Computed values

| Compound | Symmetry | System | Theory | Remark | Result | measured |
|---|---|---|---|---|---|---|
| orthorhombic CuKS | Pnma, no. 62 | (001)-oriented surface, 15.5 Å thick | DFT-PBEsol | - | surface energy 0.34 J/m2 | - |
| tetragonal Cr3W2V | P4/mmm, no. 123 | - | DFT-PBEsol | without LO-TO splitting | highest zone-center phonon 349 cm-1 | - |
| rhombohedral Al4Pd3Ir | R3, no. 146 | neutral Ir vacancy defect, cell size N_atoms = 32 | r2SCAN+SOC | - | density of states within about 0.4 eV of the Fermi level 0.350 states/eV per atom | - |
| Ga2Al2P3Sb | P3m1 | Ge substituting for Al (next to 3 P and 1 Sb), 25% Ge | DFT-PBEsol | doubtful | net spin moment of the cell 0.257 μB; largest spin moment on one atom 0.079 μB | - |
| trigonal Cu3Ni6Ru5Co | P31m, no. 157 | - | DFT-HSE06 | - | magnetic moment 0.40 μB/atom | - |
| Mg2CuInS4 | I-42m | (100) surface, 14.0 Å film | DFT-HSE06 | - | electron affinity 3.49 eV | - |
| monoclinic Al6Fe4ReMn | C2/m, no. 12 | - | DFT-PBEsol | - | magnetic moment 0.45 μB/atom | - |
| vacancy-ordered double perovskite ZrRb2Cl6 | - | (111)-oriented surface, 17.5 Å thick | DFT-r2SCAN | - | electron affinity 3.17 eV | - |
| trigonal Ga3InN2As2 | P3m1, no. 156 | (11-20)-oriented surface, 5.4 Å thick | TM | - | ionization potential 5.09 eV | - |
| orthorhombic Fe3Mo4 | Cmmm, no. 65 | neutral Mo vacancy defect (14-fold site), cell size N_atoms = 42 | DFT-PBEsol | doubtful: the cells may be in different spin or electronic states, so their differences needn't come from the stated change | density of states within about 0.4 eV of the Fermi level 1.062 states/eV per atom; spin polarisation near the Fermi level -7.25 %; net spin moment of the cell 15.83 μB; largest spin moment on one atom 1.210 μB | - |
| monoclinic PdPtTe2Se2 | P2_1/c, no. 14 | - | DFT-PBEsol | - | shear modulus (Hill average) 31.56 GPa; Young's modulus (Hill average) 86.27 GPa; Poisson's ratio (Hill average) 0.367; longitudinal speed of sound in a polycrystal 4.034 km/s; transverse speed of sound in a polycrystal 1.851 km/s; elastic Debye temperature 223.4 K | - |
| tetragonal FeRuCaP2 | I-4m2, no. 119 | Te-for-P substitution, 1-in-10 replacement | DFT-r2SCAN | - | density of states within about 0.4 eV of the Fermi level 0.408 states/eV per atom | - |
| orthorhombic TaAgS3 | Cmcm, no. 63 | - | DFT (LDA) | doubtful: it includes the strain energy of another functional's geometry | formation energy -0.95 eV/atom | - |
| BaMgAgGa | R3m | (11-20) surface, 7.0 Å film | PET-OMat-S (machine-learned potential) | - | surface energy 0.53 J/m2 | - |
| rhombohedral HgLi4P2 | R-3m, no. 166 | Mn-for-Li substitution (6-fold site), 1-in-16 replacement | DFT-r2SCAN | - | lattice constant a 4.305 Å; lattice constant c 24.46 Å; mean distance from the doped site to its 6 nearest neighbours 2.623 Å; change in volume per atom -1.221 % | - |
| tetragonal Sr2Ba2P2O | I4/mmm, no. 139 | (100)-oriented surface, 7.2 Å thick | DFT-PBEsol | - | work function 2.68 eV | - |
| NaSrLaF6 | P3 | neutral H interstitial, 27-atom cell | TASK | doubtful: differences from other cells or methods may come from unequal k-meshes, smearings or other settings | largest spin moment on one atom 0.421 μB | - |
| Mo2PtPd6 | C2/m | (001) surface, 11.6 Å film | DFT-PBEsol | - | density of states within about 0.2 eV of the Fermi level 1.193 states/eV per atom | - |
| GaAlP2 | P21/m | (001) surface, 12.9 Å film | DFT-HSE06 | - | surface energy 0.36 J/m2 | - |
| Sr2NiAuN | P4/mmm | neutral N vacancy, 30-atom cell | r2SCAN+SOC | - | density of states within about 0.4 eV of the Fermi level 0.530 states/eV per atom | - |
| tetragonal Be2GeSiP4 | I-4, no. 82 | - | DFT-r2SCAN | - | hole mass (harmonic mean over directions) 0.286 m_e; shear modulus (Hill average) 73.71 GPa; Young's modulus (Hill average) 175.9 GPa; elastic constant C11 168.8 GPa; elastic constant C12 57.64 GPa; elastic constant C13 58.64 GPa | - |
| tetragonal GaCr2 | I4/mmm, no. 139 | - | MACE-MPA-0 (machine-learned potential) | - | volume 13.1 Å³/atom | - |
| tetragonal MnAg2GeTe4 | I-42m, no. 121 | neutral Te antisite on the Mn site, cell size N_atoms = 32 | DFT-HSE06 | - | net spin moment of the cell 13.51 μB; largest spin moment on one atom 4.458 μB | - |
| cubic Zn7Pd | Fm-3m, no. 225 | - | optB88-vdW | - | density of states within about 0.4 eV of the Fermi level 0.276 states/eV per atom | - |
| orthorhombic MgO | Ibam, no. 72 | N-for-O substitution (site 1 of 3), 1-in-24 replacement | DFT-r2SCAN | - | substitution energy 5.97 eV | - |
| HgGeSe | Pmn21 | - | DFT-PBEsol | - | lattice constant a 3.747 Å; lattice constant b 7.104 Å; lattice constant c 5.574 Å; density 7.883 g/cm³; mean distance to the nearest neighbour 2.719 Å; shortest distance between two atoms 2.589 Å | - |
| tetragonal GaRhMg4 | I4/mcm, no. 140 | neutral Rh vacancy defect, vs. pure elements, 24 atoms/cell | mBEEF | doubtful: it includes the strain energy of another functional's geometry | formation energy 2.48 eV | - |
| cubic TaFeSr2O6 | Fm-3m, no. 225 | neutral O vacancy defect, cell size N_atoms = 30 | DFT-HSE06 | not the ground state | calculated widest gap near the Fermi level 0.533 eV; net spin moment of the cell 13 μB | TaFeSr2O6 (alloy, Pnma): band gap = 2.08 eV (nanostructure, diffuse reflectance) |
| rhombohedral HfScN2 | R-3m, no. 166 | - | PET-OMat-S (machine-learned potential) | without LO-TO splitting | highest zone-center phonon 572 cm-1 | - |
| tetragonal Sn2Ru2Mg | P4/mbm, no. 127 | - | MACE-MPA-0 (machine-learned potential) | - | lowest optical phonon at the zone centre (negative if imaginary) 26.56 cm⁻¹ | - |
| trigonal AlMo2 | P-3m1, no. 164 | (10-11)-oriented surface, 6.6 Å thick | DFT-HSE06 | - | density of states within about 0.2 eV of the Fermi level 0.379 states/eV per atom | - |
| Na2ZrCl6 | R-3 | sheet, 1 layer | DFT (LDA) | - | ionization potential 8.35 eV | - |